Computed values

According to MS2, Cu$_{3}$Ba$_{2}$NaS$_{5}$ (C2/m) has a formation energy of -1.08 eV/atom.
At the r2SCAN+rVV10 level, In$_{2}$Li$_{2}$GeS$_{6}$ (Cc) shows a volume of 22.4 Å³/atom. Experimentally, it has a volume of 22.29 Å³/atom (296 K, diffraction).
At the HSE06+D3 level, CeVO4 (I41/amd) shows a spin moment of Ce of 0.94 μB.
At the PBE0 level, InP shows an isotropic shear modulus of 36.2 GPa, an isotropic Young's modulus of 92.6 GPa, an isotropic Poisson's ratio of 0.281, an elastic constant C11 of 102 GPa, an elastic constant C12 of 54.7 GPa and an elastic constant C13 of 54.7 GPa. Measurements on InP (F-43m) find a shear modulus of 34 GPa, a Young's modulus of 95 GPa (polycrystal), a Poisson's ratio of 0.37 (zincblende, single crystal, 300 K, stress and strain within (111) plane, derived from measured elastic constants, ultrasound velocity), a C11 of 102.2 GPa (zinc-blende, single crystal, 298 K, average of three measurements, ultrasound velocity) and a C12 of 58 GPa (cubic, single crystal, 298 K).
At the HSE06+D3 level, Bi$_{4}$O$_{9}$B$_{2}$ (P2$_{1}$/c) shows a lattice constant a of 11.034 Å, a lattice constant b of 6.542 Å, a lattice constant c of 10.978 Å and a cell angle β of 91.05 degrees.
According to r2SCAN+D4, InVO4 (Cmcm) has an elastic constant C33 of 154 GPa, an elastic constant C44 of 49.5 GPa and an elastic constant C66 of 36.4 GPa.
According to BLYP, filled skutterudite Fe$_{4}$CaSb$_{12}$ has a lattice constant a of 9.433 Å. Measurements on it find a = 9.159 Å (polycrystal, powder X-ray diffraction).
At the PBEsol, Reuss's bound, as under hydrostatic pressure level, CaO$_{2}$H$_{2}$ (P$\bar{3}$m1) shows a bulk modulus of 35 GPa. Experimentally, CaO2H2 (P-3m1) has a bulk modulus of 33 GPa.
At the DD-r2SCANH level, alpha-V$_{2}$O$_{5}$ (Pmmn) (geometry optimized at the r²SCAN+rVV10 level) shows a calculated least direct gap of 4.09 eV. Experimentally, it has a smallest direct gap of 2.3 eV (powder, diffuse reflectance).
At the r2SCAN+D4 level, Au$_{2}$Ti (I4/mmm) shows a spin moment of Ti of 0.63 μB.
According to DFT (PBE), vacancy-ordered double perovskite Cs2SnBr6 (Fm-3m) has a lattice constant a of 11.257 Å. Experiment gives it a = 10.8 Å.
According to revPBE, A15 IrCr$_{3}$ has a longitudinal speed of sound of 5.53 km/s, a transverse speed of sound of 3.06 km/s and a Debye temperature of 431 K. Experiment gives it a Debye temperature of 449 K (A15).